Calculated properties

Within r2SCAN meta-GGA, tetragonal La2ThO4Te (No. 123) is found to have a m_h* along the heaviest direction of 19.85 m_e, a splitting between the top two valence bands at the VBM of 1.47 eV, a closest approach in energy of the next band to the lowest conduction band in the vicinity of the CBM of 0.31 eV, a minimum splitting between the top two valence bands near the VBM of 0.00 eV, a magnitude of the exchange splitting of the conduction band edge of 0.00 eV and an abs(E_v↑ − E_v↓) of 0.00 eV.

Within GGA-PBEsol, orthorhombic Cr2B is found to have a volume of 9.1 Å^3/atom. Measurements on Cr2B (I4/mcm) find a volume of 9.67 Å³/atom (diffraction).